DFT results

When the titanium lead oxide Ti2PbO2 (I4/mmm) is calculated with DFT (r2SCAN), the magnetic moment is 0.28 μ_B/atom.
We ran SOGGA on PbRuTeO6 (P312) (-1% equibiaxial strain in (0001)) and found that its magnetic moment is 0.22 μ_B/atom.
We ran AM05 on Mn4STe3 (R3m) (remark: not the ground state) and found that its magnetic moment is 2.48 μ_B/atom.
When intermetallic Ni5Ag (P4/mmm) is calculated with PBEsol+SOC, the magnetic moment is 0.47 μ_B/atom.
We ran rVV10 on Sr2Fe2OSe2F2 (I4/mmm) (at 4 GPa) and found that its magnetic moment is 0.79 μ_B/atom.
When intermetallic MgTi2Au3 (P4/mmm) is calculated with DFT (LDA), the magnetic moment is 0.00 μ_B/atom.
Measurements on unstrained CoPt (P4/mmm) find a net moment of 1.2 μB/atom. We ran optB88-vdW on L10 CoPt (P4/mmm) (under uniaxial strain of +1% in the [001] direction) and found that its magnetic moment is 1.10 μ_B/atom.
When the manganese iron hafnium antimonide Mn2FeHf3Sb6 (P-31m) is calculated with DFT (r2SCAN), the magnetic moment is 0.97 μ_B/atom.
When the zirconium ruthenium nitride ZrRu2N3 (P4/mmm) is calculated with DFT (PBEsol), the magnetic moment is 0.08 μ_B/atom.
When NiPtF6 (R-3) is measured, the saturation moment per atom is 0.136 μB (LiSbF6 type, 4.2 K, magnetization vs 1/H). When the nickel platinum fluoride NiPtF6 (R-3) is calculated with PBEsol+SOC, the magnetic moment is 0.25 μ_B/atom.
When intermetallic LuScTi4Co6 (I4/mmm) is calculated with DFT (LDA), the magnetic moment is 0.00 μ_B/atom.
We ran PBEsol+SOC on the iron gallium sulfide Fe2Ga2S5 (P-3m1) (under uniaxial strain of +1.2% in the [11-20] direction) (remark: not the ground state) and found that its magnetic moment is 0.82 μ_B/atom.